{"formula": "2H-CuAlO2", "sg": "P63/mmc", "case": "-3.6% biaxial strain in the (11-20) plane, other dimensions held", "xc": "r²SCAN", "remark": "without LO-TO splitting", "top zone-centre optical mode [1/cm]": 936, "expt.": "unstrained CuAlO2 (delafossite, R-3m): highest zone-centre phonon 767 cm⁻¹ (powder, Raman spectroscopy)"}
{"formula": "Ag2 Sc1 Y1", "sg": "#123", "xc": "GGA-PBEsol", "bulk modulus K [GPa]": 82}
{"formula": "Mo1 N6 Nb5", "sg": "#187", "xc": "r²SCAN", "phonon resistivity ρ_ph perpendicular to c at T = 300 K [micro-ohm cm]": 35.20, "ρ_c (phonon-limited, 300 K) [micro-ohm cm]": 152.0, "dimensionless electron–phonon coupling λ_el-ph": 0.463, "300 K electron mean free path [nm]": 6.415}
{"formula": "Co1 Ge1 Ti1", "sg": "#189", "case": "+3.6% equibiaxial strain in (0001), other strain components zero", "xc": "GGA-PBEsol", "spin polarization near E_F [%]": 13.54, "largest atomic spin magnetic moment [μ_B]": 0.429, "E_strain [meV atom⁻¹]": 38.08, "mean in-plane stress (negative in compression) [GPa]": 11.81}
{"formula": "Bi1 F3 Fr2 H3 Rb1", "sg": "#42", "xc": "LAK", "remark": "doubtful: it includes the strain energy of another functional's geometry", "ΔH_f [eV/atom]": -1.5}
{"formula": "NbIrIn", "sg": "P-62m", "xc": "SG4", "ΔH_f [eV/atom]": -0.3}
{"formula": "Ag1 Ga1 Hg2 S2 Se2", "sg": "#8", "xc": "GW (G0W0 from r2SCAN)", "computed E_g [eV]": 0.6}
{"formula": "zinc-blende ZnSe", "xc": "r²SCAN", "average lattice thermal conductivity at 300 K [W/(m K)]": 18.95, "isotropic average of the lattice thermal conductivity tensor at 300 K in the absence of isotopic disorder [W/(m K)]": 20.11, "expt.": "thermal conductivity 18 W/(m K) (300 K, CVD material)"}
{"formula": "Ba2ScLiO4", "sg": "P4/mmm", "xc": "MACE-MPA-0 (machine-learned potential)", "bulk modulus K [GPa]": 72}
{"formula": "wurtzite InP", "case": "shear strain of +4.5% between the [112̄0] and [0001] directions", "xc": "vdW-DF-cx", "remark": "without LO-TO splitting", "top zone-centre optical mode [1/cm]": 323, "expt.": "unstrained InP (zinc blende (B3), F-43m): highest zone-centre phonon 306.9 cm⁻¹ (confocal micro-Raman)"}
{"formula": "Cr2 S3 Se1", "sg": "#156", "case": "at a pressure of 2 GPa", "xc": "rVV10", "remark": "without LO-TO splitting", "top zone-centre optical mode [1/cm]": 479}
{"formula": "O8 Pb1 Si2 Sn1", "sg": "#10", "xc": "r2SCAN+rVV10", "average volume per atom [Å³ per atom]": 10}
{"formula": "La2C2N4IBr", "sg": "Pm", "xc": "HSE06+BSE", "remark": "doubtful", "binding energy of the lowest Q = 0 exciton [eV]": 0.434, "index of refraction at 589 nm (excitons included)": 2.355}
{"formula": "Cu4 V1", "sg": "#12", "xc": "GGA-PBEsol", "remark": "not the ground state", "mass per unit volume [g/cc]": 8.605, "mean NN distance [angstrom]": 2.533, "lattice parameter along the a axis [angstrom]": 7.999, "b-axis lattice constant [angstrom]": 3.663, "c-axis lattice parameter [angstrom]": 5.656, "cell angle beta (conventional cell) [deg]": 134.7}
{"formula": "Al1 Mo1 Ni2", "sg": "#123", "xc": "SCAN+rVV10", "average volume per atom [Å³ per atom]": 12}
{"formula": "Au1 Pd3 Zn4", "sg": "#123", "xc": "PET-MAD-S 1.6 (machine-learned potential)", "ΔH_f [eV/atom]": -0.5}
{"formula": "Au3 Rb1 Si1", "sg": "#160", "xc": "optB88-vdW", "bulk modulus K [GPa]": 68}
{"formula": "Al1 In1 N2", "sg": "#26", "case": "(010) plane strained biaxially by -1.6%", "xc": "r²SCAN", "average volume per atom [Å³ per atom]": 13}
{"formula": "Ga6 Mg1 Zn1", "sg": "#123", "xc": "HSE06", "electronic DOS in a window of about ±0.2 eV centered on the Fermi energy [states/eV per atom]": 0.325}
{"formula": "Cd1 Ge1 N2", "sg": "#119", "xc": "GGA-PBEsol", "ΔH_f [eV/atom]": 0.8}
{"formula": "ZrPtAg2", "sg": "Cmcm", "xc": "MACE-MPA-0 (machine-learned potential)", "average volume per atom [Å³ per atom]": 18}
{"formula": "Mg3ZnS4", "sg": "R-3m", "xc": "optPBE-vdW", "ΔH_f [eV/atom]": -1.4}
{"formula": "MgHfBi", "sg": "P4/nmm", "xc": "HISS", "electronic DOS in a window of about ±0.2 eV centered on the Fermi energy [states/eV per atom]": 0.239}
{"formula": "Ag1 In1 Sn2", "sg": "#123", "xc": "HSE06", "min. optical phonon freq. at Γ (imag. as negative) [1/cm]": 32.06}
{"formula": "C1 Si5 Y8", "sg": "#82", "xc": "r²SCAN", "average volume per atom [Å³ per atom]": 23}
{"formula": "Ba3 Mo1 O6", "sg": "#12", "xc": "HSE06", "transverse sound velocity v_t of the polycrystalline aggregate [km/s]": 1.929, "Debye temperature from elastic constants [K]": 253.9}
{"formula": "tetragonal rutile VO₂", "xc": "PBEsol+DMFT", "highest long-lived on-site d-electron moment in the paramagnetic (PM) phase [μ_B]": 0.648, "max. instantaneous d moment [μ_B]": 1.573, "ratio of the quasiparticle effective mass to the band mass": 2.022}
{"formula": "Ir1 Ni2", "sg": "#187", "xc": "r²SCAN", "remark": "doubtful", "ΔH_f [eV/atom]": 0.1}
{"formula": "Bi1 Ga1 Mg2 O6", "sg": "#146", "case": "(101̄0) plane strained biaxially by -4.5%", "xc": "r²SCAN", "low-frequency dielectric constant": 12}
{"formula": "In1 Ru1 Sc2", "sg": "#123", "case": "at a pressure of 4.5 GPa", "xc": "HSE06", "remark": "without LO-TO splitting", "top zone-centre optical mode [1/cm]": 325}
{"formula": "Ag1 C1 N1 O1", "sg": "#63", "case": "(100) plane strained biaxially by -2%", "xc": "MACE-MPA-0+D3(BJ) (machine-learned potential)", "remark": "without LO-TO splitting", "top zone-centre optical mode [1/cm]": 2059}
{"formula": "Sn5S2Se3", "sg": "I4/mmm", "xc": "PET-MAD-S 1.6 (machine-learned potential)", "remark": "without LO-TO splitting", "top zone-centre optical mode [1/cm]": 184}